Formula & Space group & System & experiment & Method & Remark & Result \\
\hline
AuBr & P42/ncm & sheet, 1 layer & - & LDA & - & electron affinity 3.7 eV \\
Fe-Ni-Al compound Fe$_2$NiAl$_3$ & P-3m1 & - & - & PET-OMat-S (machine-learned potential) & - & E$_{form}$ -0.5 eV per atom \\
tungsten molybdenum silicide W$_3$MoSi$_8$ & Immm & (010) facet, 3.9 Å film & - & PBEsol & - & work function 4.5 eV \\
InAlPAs & R3m & (11-20) surface, 4.1 Å film & - & LDA & - & surface energy 0.7 J/m^2 \\
IrCo & C2/m & - & - & RPBE & - & magnetic moment 0.6 μB per atom \\
2H-MoTe2 & P63/mmc & sheet, 3 layers & - & rev-vdW-DF2 & - & cleaving energy 0.4 J/m^2 \\
BInNSb & R3m & neutral N vacancy ($\mathrm{V_{N}}$), 28-atom cell & - & PBEsol & - & mean density of states in a window of roughly ±0.4 eV centred on E$_F$ 0.154 states/eV per atom \\
rock salt hafnium carbide & - & (001) facet, 4.7 Å film & - & PBE & - & mean distance to the closest neighbouring atom 2.211 Å; slab thickness d between the centres of the outermost atoms 2.242 Å; shortest interatomic distance 2.211 Å \\
wurtzite InSb & P63mc & (11-20) surface, 9.2 Å film & bulk InSb (zinc blende, F-43m): band gap 0.17 eV (300 K, FTIR transmittance) & PBE & - & computed min. direct gap 1.086 eV \\
scandium gallium nitride ScGaN$_2$ & R-3m & (11-20) facet, 7.8 Å film & - & MACE-MPA-0 (machine-learned potential) & - & surface energy 1.9 J/m^2 \\
tantalum niobium oxide TaNbO$_5$ & P2$_1$/m & (010) facet, 7.7 Å film & - & PBEsol & - & IP 6.5 eV \\
RuGa3 & P42/mnm & (100) surface, 12.8 Å film & - & LDA & - & surface energy 2.2 J/m^2 \\
baddeleyite-type TiO2 & P21/c & (001) surface, 5.0 Å film & bulk TiO2 (anatase, I41/amd): band gap 3.28 eV (commercial powder, 9 m2/g) & r2SCAN & - & computed E$_{gap}$ 3.2 eV \\
α-potassium bifluoride & I4/mcm & - & - & PBEsol & - & computed max. energy gap near E$_F$ 7.096 eV; computed HOMO-LUMO energy gap ΔE$_{HL}$ 7.096 eV \\
zirconium nitride & P6$_3$/mmc & neutral B interstitial defect ($\mathrm{B_{i}}$), 36-atom cell, N-rich & - & PET-OMat-S (machine-learned potential) & - & energy of formation 4.4 eV \\
PdCoOSe & R3m & - & - & MACE-MPA-0 (machine-learned potential) & doubtful: it relaxed to a cell whose proportions differ from the given one's by over 8% & polycrystalline shear modulus in the Voigt-Reuss-Hill approximation 12.64 GPa; Young's modulus (Voigt–Reuss–Hill average) 36.15 GPa; elastic constant C$_{11}$ 79.02 GPa; elastic constant C$_{12}$ 74.62 GPa; elastic constant C$_{13}$ 73.81 GPa; elastic constant C$_{33}$ 244.0 GPa \\